Computed values

Task: estimate the MACE-MPA-0 (machine-learned potential) result for Ga1 Sb1 Sn1 (space group No. 164) (ε_[1-100] = -1.5%, uniaxial).
Answer: average volume per atom 32.1 Å³ per atom

Q: What does PET-OMat-S (machine-learned potential) give for Ga2 Mg1 Sr1 Zn1 (space group No. 119) (at a pressure of 1 GPa)?
A: The average volume per atom is 22.1 Å³ per atom.

Q: What does DFT (LDA) give for C2 Ge1 Sn1 Ta2 (space group No. 119)?
A: The average volume per atom is 16.9 Å³ per atom.

Q: What does PET-OMat-S+D3(BJ) (machine-learned potential) give for trigonal Se (space group P3121) (-2% biaxial strain in the (10-10) plane)?
A: The average volume per atom is 24.9 Å³ per atom.
In the lab, unstrained Se (P3121) shows a volume of 27.26 Å³/atom (diffraction).

Q: What does r2SCAN+SOC give for Ag1 Cu4 Pt4 Ti1 (space group No. 47) ((100) in-plane biaxial strain of -4.5%)?
A: The average volume per atom is 13.7 Å³ per atom.

Q: What does HISS give for Al1 Pt1 Sr2 (space group No. 160)?
A: The average volume per atom is 34.4 Å³ per atom.

Q: What does DFT-PBEsol give for Ta2GaC MAX phase (space group P63/mmc) (+1.2% biaxial strain in the (0001) plane)?
A: The average volume per atom is 14.2 Å³ per atom.

Task: estimate the SevenNet-0 (machine-learned potential) result for Al1 Ti1 (space group No. 11).
Answer: average volume per atom 16.2 Å³ per atom